Simulation summary

AlBN2 (P-6m2); HSE06@PBE; calculated band gap: 3.8 eV
Sr2InTaO6 (#12), biaxially strained by +1% in the (100) plane; HSE06@PBE; calculated band gap: 5.5 eV; vs measured: unstrained Sr2InTaO6 (P21/c): band gap = 3.84 eV (powder, diffuse reflectance)
Rb2MoO4 (C2/m), +2.25% uniaxial strain along [100]; PBEsol0; calculated band gap: 6.7 eV
TaNb3As2P2 (Cm), -1% biaxial strain in the (001) plane; revPBE; calculated band gap: 0.0 eV
α-SnO (P4/nmm), +1.5% biaxial strain in the (001) plane; rev-vdW-DF2; calculated band gap: 0.4 eV; vs measured: unstrained SnO (P4/nmm): band gap = 0.7 eV
Hg3SSe2 (#164); HSE06 hybrid DFT; calculated band gap: 0.0 eV
Ge4SSe3 (#6), -3% equibiaxial strain in (001), other strain components zero; rev-vdW-DF2; calculated band gap: 0.2 eV; vs measured: GeS0.25Se0.75 (alloy, Pnma): band gap = 1.27 eV (nanostructure, diffuse reflectance)
Al4GaB7N12 (#156); revPBE; calculated band gap: 2.9 eV
Sc3AlN4 (#156), lattice parameters set to In3AlN4 values; HSE06 hybrid DFT; calculated band gap: 4.0 eV
Mg3SeTe2 (Imm2); DFT-LDA; calculated band gap: 2.1 eV
CdGa2S4 (Fd-3m), on the lattice of CdAl2S4; B3LYP; calculated band gap: 2.9 eV; vs measured: unstrained CdGa2S4 (I-4): band gap = 3.44 eV (298 K, direct; nature of gap disputed, absorption)
BiPO5 (#9); HSE06@PBE; calculated band gap: 3.5 eV
hafnium silicate (#65), strained +4.5% in shear between [010] and [100]; GW (G₀W₀@PBE); calculated band gap: 3.9 eV; vs measured: unstrained HfSiO4 (amorphous): band gap = 6.0 eV
Na2Hf3Cl8 (#160); HSEsol; calculated band gap: 1.0 eV
B6N5P (#8), biaxially strained by +0.8% in the (001) plane; r2SCAN+rVV10; calculated band gap: 0.0 eV
GeSn2N4 (#11); HSE06@PBE; calculated band gap: 1.6 eV